Computed values

We ran r²SCAN+rVV10 on cubic lithium zinc antimonide and found that its volume per atom is 20.1 Å3/atom.
We ran r²SCAN+U+rVV10 on monoclinic Ni2O5Sn (P2/c) and found that its largest atom-resolved magnetic moment is 1.56 Bohr magnetons, its spontaneous magnetization is 0.28 T and its magnetic energy difference ΔE = E_other − EFM (lowest-energy other order) is 19.7 meV per magnetic atom.
When orthorhombic Ag2CaS4W (Imm2) is calculated with DFT-r2SCAN, the density is 5.36 g cm⁻³, the energy above the convex hull of competing phases is 233 meV per atom, the cohesive energy Ec is 4.22 eV atom⁻¹ and the density of states at the Fermi level is 0.16 per eV per atom.
When TaBO4 (I41/a) is calculated with DFT-HSE06, the total magnetic moment per atom is 0.00 μB/atom.
When tetragonal vanadium tetrafluoride (I4/mmm) is calculated with r²SCAN+U+rVV10, the volume per atom is 11.7 Å3/atom. In the lab, VF4 (P21/c) shows a volume of 12.83 Å³/atom (diffraction).
We ran r²SCAN+rVV10 on the (110) surface of TiMnFeGa (F-43m) and found that its γ_surf is 2.06 J m-2.
When monoclinic Li3Mo4N3O5 (Cm) is calculated with r²SCANh, the total magnetic moment per atom is 0.00 μB/atom.
We ran r²SCAN+DMFT at 600 K, paramagnetic on trigonal CrGa2N2V3 (P3m1) (double counting: following, bands: r2scan, kelvin: 600) and found that its gap in the paramagnetic DMFT spectral function is 0.0 eV, its long-time μ_loc (DMFT) is 1.76 Bohr magnetons and its DMFT local moment μ_loc (instantaneous) is 2.55 Bohr magnetons.